tetragonal mercurous fluoride in No. 139 (0.5 GPa) was studied in PET-OMat-S+D3(BJ) (machine-learned potential), where its volume equals 19 Å³ per atom. When HgF (I4/mmm) at ambient pressure is measured, the volume is 18.25 Å³/atom (diffraction).
orthorhombic AgCuZnSnTe4 in No. 39 was studied in DFT-r2SCAN, where its volume equals 30 Å³ per atom.
Within DFT-r2SCAN, monoclinic CaMg5Se6 in No. 12 (+1.6% (100) biaxial strain) is found to have a volume of 22 Å³ per atom.
tetragonal Ca2ZrS2Se2 in No. 139 (3 GPa) was studied in DFT-r2SCAN, where its volume equals 25 Å³ per atom.
Within MS-B86bl, cubic potassium hexafluorogermanate in No. 225 is found to have a volume of 18 Å³ per atom. Experimentally, K2GeF6 (P-3m1) has a volume of 14.13 Å³/atom (diffraction).
monoclinic Ag2InNiF8 in No. 10 was studied in rev-vdW-DF2, where its volume equals 15 Å³ per atom.
Within MACE-MPA-0 (machine-learned potential), cubic ordered Hf0.25Zr0.75CoPtIn in No. 215 is found to have a volume of 17 Å³ per atom.
Ga2Al2BAs5 in Cm (Cm order with 53% unlike pairs) was studied in DFT-HSE06, where its volume equals 21 Å³ per atom.
delta-hafnium nitride (uniaxially strained by +1.2% along [111]) was studied in DFT-HSE06, where its volume equals 12 Å³ per atom. Measurements on unstrained HfN (Fm-3m) find a volume of 11.53 Å³/atom (diffraction).
Within DFT-HSE06, rhombohedral Sc2Rh4ZnAl in No. 166 is found to have a volume of 15 Å³ per atom.
URhGa5 in P4/mmm was studied in DFT-r2SCAN, where its volume equals 18 Å³ per atom.
Within DFT-PBEsol, rhombohedral La2PdCuO6 in No. 148 is found to have a volume of 12 Å³ per atom.
Within DFT-r2SCAN, monoclinic SbIn3S4Te2 in No. 8 (uniaxially strained by -1.6% along [001]) is found to have a volume of 33 Å³ per atom.
Within optB88-vdW, orthorhombic HfPb in No. 63 is found to have a volume of 24 Å³ per atom.
Within rMS-RPBEl, cubic Ti6RuBi in No. 200 (6 GPa) is found to have a volume of 16 Å³ per atom.
Within GFN1-xTB (tight binding), B3N2As in R32 (-1.5% biaxial strain in the (0001) plane) (remark: doubtful: it relaxed to a cell whose proportions differ from the given one's by over 8%) is found to have a volume of 12 Å³ per atom.